r2SCAN predicts that Ga₂SbI (space group P6̄m2) has an electronic density of states near the Fermi level (within about 0.2 eV) of 0.324 states/eV per atom.
HSE06 gives HfSiC2 (space group Cm) a theoretical direct gap Eg,dir of 1.516 eV.
PBE predicts that HfAu₂ (space group I4/mmm) has a volume per atom of 18.8 Å^3/atom.
HSE06@PBE predicts that ordered In₀.₅Ga₀.₅N (space group P3m1) (biaxially strained by -1% in the (0001) plane) has a theoretical direct gap Eg,dir of 1.351 eV. When In0.5Ga0.5N (alloy, wurtzite, P63mc) is measured, the band gap is 1.75 eV (film, 295 K, optical absorption).
PBEsol predicts that SrCa2Cu3O6 (space group Cmmm) (remark: doubtful: it includes the strain energy of another functional's geometry) has a formation energy per atom of -1.85 eV/atom.
PBE predicts that Pb₂SnTiO₆ (space group R3m) (remark: doubtful) has a shortest Pb–X distance (X any atom) of 2.455 Å.
rev-vdW-DF2 gives GeBi₃SbTe₇ (space group P3m1) an electron effective mass m* of 0.12 m0.
MACE-MPA-0 (machine-learned potential) predicts that zinc-blende Si₀.₅Ge₀.₅ (space group F4̄3m) (biaxially strained by +1% in the (001) plane) has a volume per atom of 21.9 Å^3/atom.
TPSS gives B2 TiCo (remark: doubtful) a DOS spin polarization near EF of 67.76 %.
LDA (VWN) predicts that fluorite-type cobalt disilicide (+1% uniaxial deformation along [111]) has an electronic density of states near the Fermi level (within about 0.2 eV) of 0.354 states/eV per atom and an average Fermi velocity of 7.285 10⁵ m/s.
PET-MAD-S 1.6 (machine-learned potential) gives ordered CsZnSbSe₀.₅S₂.₅ (space group Cm) a formation energy per atom of -0.88 eV/atom.
r2SCAN predicts that MgCdHgTe₃ (space group P3m1) has a bulk elastic modulus of 39 GPa.
PET-OMat-S (machine-learned potential) predicts that Pt₃Ni₅Si₄ (space group P3m1) has a formation energy per atom of -0.51 eV/atom.
PBE gives Ta₅Fe₄Si₄ (space group I4/m) a volume per atom of 13.8 Å^3/atom.
PBE0@PBE gives rutile tin dioxide (space group P4₂/mnm) (at 6 GPa) a theoretical direct gap Eg,dir of 3.427 eV. Experimentally, SnO2 (P42/mnm) at ambient pressure has a band gap of 3.59 eV.
LDA predicts that Ruddlesden-Popper Sr₂MnO₄ (remark: not the ground state) has a largest atomic spin magnetic moment of 2.555 Bohr magnetons. In experiments on Sr2MnO4 (I4/mmm), the ordered moment is 2.42 μB (K2NiF4 type, for Mn, along c, neutron diffraction).
LDA gives TiCo₆Si₂Ge₄ (space group P6̄m2) a ρ_calc of 8.065 g cm⁻³, a mean NN distance of 2.368 Å, an a-axis length of 4.880 Å, a length of lattice vector c of 7.468 Å and an average distance from the Ti site to its 20 nearest neighbors of 2.934 Å.
SevenNet-0+D3(BJ) (machine-learned potential) predicts that Mo2SSeTe2 (space group P3m1) (+1.5% biaxial strain in the (0001) plane) has a volume per atom of 21.9 Å^3/atom.
PBEsol gives Ag₃In (space group Pm3̄m) (using the Cd₃In cell parameters) (remark: doubtful) an average Fermi velocity of 11.05 10⁵ m/s.
Stillinger-Weber (force field) gives hexagonal cadmium telluride (space group P6₃mc) (biaxially strained by +0.8% in the (0001) plane) (remark: without LO-TO splitting) a highest phonon wavenumber at q = 0 (without LO–TO splitting) of 168 cm-1. When unstrained CdTe (F-43m) is measured, the highest zone-centre phonon is 141 cm⁻¹ (Raman scattering).
EAM (force field) gives CoCu₂ (space group P3̄m1) an elastic constant C44 of 46.19 GPa, an isotropic Poisson ratio (VRH) of 0.316, a longitudinal wave velocity of the polycrystalline aggregate of 4.838 km s⁻¹, a shear sound speed (polycrystalline) of 2.509 km s⁻¹ and a Debye characteristic temperature from elastic data of 369.4 K.
mBJ predicts that Ag₃AsS₃ (silver thioarsenite) (space group C2/c) (-3% uniaxial deformation along [001]) has a theoretical direct gap Eg,dir of 2.385 eV. In the lab, unstrained Ag3AsS3 (R3c) shows a smallest direct gap of 2.17 eV (optical absorption).
GFN1-xTB (tight binding) gives In₂Ga₂Al₃P₇ (space group I4̄m2) (-3% uniaxial deformation along [001]) a volume per atom of 22.7 Å^3/atom.
PBEsol gives NaBO2 (space group P21/c) a volume per atom of 13.2 Å^3/atom. Experiment gives NaBO2 (R-3c) a volume of 11.08 Å³/atom (diffraction).